Computed values

| crystal | space group | case | method | remark | volume per atom [Å^3/atom] | expt. |
|---|---|---|---|---|---|---|
| Ga3Al2P2As3 | R3m, #160 | - | DFT (PBE) | - | 23 | - |
| Na3In | I4/mmm, #139 | at 6 GPa | PET-OMat-S (machine-learned potential) | - | 23 | - |
| Al2B4N3P3 | P3m1, #156 | - | rev-vdW-DF2 | - | 12 | - |
| Ge-III | - | +1.5% uniaxial strain along [110] | MACE-MPA-0 (machine-learned potential) | - | 22 | unstrained Ge (P43212): volume 20.45 Å³/atom (diffraction) |
| K3LiO2 | Pn-3m | at 12 GPa | PET-OMat-S (machine-learned potential) | - | 16 | - |
| ordered In0.5Ga0.5Se | P-6m2, #187 | - | MACE-MPA-0+D3(BJ) (machine-learned potential) | - | 27 | - |
| InGaPSb | Pmm2, #25 | +2% biaxial strain in the (001) plane | DFT-LDA | - | 27 | - |
| Sr2CrO4 | Fmmm, #69 | - | DFT (r2SCAN) | not the ground state | 13 | Sr2CrO4 (Pna21): volume 14.80 Å³/atom (diffraction) |
| TaNb2V3N6 | Pm, #6 | - | PET-OMat-S (machine-learned potential) | - | 10 | - |
| Cu2O | Pn-3m | - | rigid-ion Morse (force field) | - | 13 | volume 12.96 Å³/atom (diffraction) |
| GeTiO3 | P4mm, #99 | - | DFT-LDA | - | 12 | - |
| Mg4SSeTe2 | Pm, #6 | Pm order with 46% unlike pairs | DFT (PBEsol) | - | 29 | - |